Simulation summary

Calculations on a (11$\bar{2}$0)-oriented Al$_2$NP surface (space group #160) (film thickness 6.9 Å) with PBE+D3(BJ) yield an electron affinity (EA) of 3.88 eV.

Calculations on a Zr$_{\mathrm{Hf}}$ center in ordered Hf$_{0.5}$Ti$_{0.5}$Si$_2$ (space group #22) (on 1 of 6 sublattice sites) with DFT (PBEsol) yield a density of states within about 0.4 eV of the Fermi energy of 0.353 states/eV per atom.

With HSE06@PBE, we obtain for a (11$\bar{2}$0)-oriented ordered Cd$_{0.5}$Zn$_{0.5}$Se surface (space group #156) (film thickness 8.2 Å) a computed E$_g$ of 2.61 eV. In experiments on bulk Cd0.5Zn0.5Se (alloy, F-43m), the band gap is 2.1 eV (experimental value quoted from Adachi's 2009 compilation).

Calculations on a Cd$_{\mathrm{Li}}$ center in Li$_2$AuP (space group #194) (on 1 of 16 sublattice sites) with WC (remark: doubtful: it includes the strain energy of another functional's geometry) yield a substitutional energy of 1.92 eV.

Calculations on Fe substituting for V in VSiC2 (space group R3m) (1 in 7) with DFT (PBEsol) yield a substitutional energy of 1.02 eV.

Calculations on a sheet of Bi$_2$Te$_2$Se (space group #166) (1 monolayer) with PBE0@PBE yield a computed minimum direct band gap of 2.282 eV. When Bi2Te2Se (R-3m) is measured, the band gap is 0.3 eV (n-type).

Calculations on a (110)-oriented CaHF surface (space group #216) (film thickness 7.7 Å) with DFT (PBE) yield a surface energy of 0.53 J/m^2.

Calculations on a (100)-oriented LaLuS$_3$ surface (space group #11) (film thickness 13.7 Å) with DFT (PBE) yield a surface energy of 0.57 J/m^2.